Simulation summary

Formula	Symmetry	System	Method	Volume per atom [A^3/atom]	measured
monoclinic PdTlSe	C2/m, #12	-	PET-OMat-S (machine-learned potential)	26.3	-
monoclinic Mg₂SnSi₂O₈	C2/m, #12	-	GGA-PBEsol	10.2	-
monoclinic AgAuS₂	C2/m, #12	+0.75% biaxial strain parallel to (010)	rev-vdW-DF2	20.5	-
monoclinic Sn₃SiS₄Se₄	P2/m, #10	+0.75% biaxial strain parallel to (100)	rev-vdW-DF2	23.9	-
Ti2PtS6	P-3m1	-	vdW-DF3-opt1	18.6	-
cubic Pd₃Sn	Fm3̄m, #225	-	LDA	15.3	Pd3Sn (Pm-3m): volume = 15.71 Å³/atom (diffraction)
Cd4Zn4Se7Te	Pmm2	-	r²SCAN	26.4	-
Hg3Zn3SSe5	P3m1	-	vdW-DF-cx	26.1	-
4H-Ge	P63/mmc	+1% uniaxial strain along [0001]	r²SCAN	23.0	unstrained Ge (Fd-3m): volume = 22.63 Å³/atom (298 K, diffraction)
tetragonal MoRh₃Al₂	P4/mmm, #123	-0.75% [001] uniaxial strain	GGA-PBEsol	13.5	-
monoclinic Co₃PdTe₈	C2/m, #12	+0.8% [010] uniaxial strain	PET-OMat-S (machine-learned potential)	23.8	-
tetragonal Ni₇Ir	P4/mmm, #123	-	SevenNet-0 (machine-learned potential)	11.4	-
tetragonal MgHgGe₂P₄	I4̄, #82	-2.4% [001] uniaxial strain	TM	21.7	-
monoclinic Zn₄HgS₄Te	Cm, #8	-	GGA-PBEsol	21.8	-
monoclinic TiTaO₄	P2₁/c, #14	-	MACE-MPA-0 (machine-learned potential)	11.4	-
monoclinic AsPTe₃	C2/m, #12	-	rVV10	28.5	-
MgCdHg2Te4	P4mm	-	PET-MAD-S 1.6 (machine-learned potential)	28.1	-
Ti6O	P-31m	-	CHGNet 0.3.0 (machine-learned potential)	15.5	volume = 15.43 Å³/atom (diffraction)
Cs3MoO3H3	R3	-1% uniaxial strain along [1-100]	MACE-MPA-0 (machine-learned potential)	21.3	-
tetragonal ScTiPd₆	P4/mmm, #123	-	OFR2	15.0	-
orthorhombic Zn₇S₃Se₄	Imm2, #44	+1% biaxial strain parallel to (001)	MACE-MPA-0+D3(BJ) (machine-learned potential)	21.5	-
orthorhombic ordered YP₀.₂As₀.₈	Immm, #71	-	r²SCAN	24.3	-
MgZn2HgSe4	Aem2	-	GGA-PBEsol	24.8	-
W3Mo4	Fmm2	-	EAM (force field)	15.8	-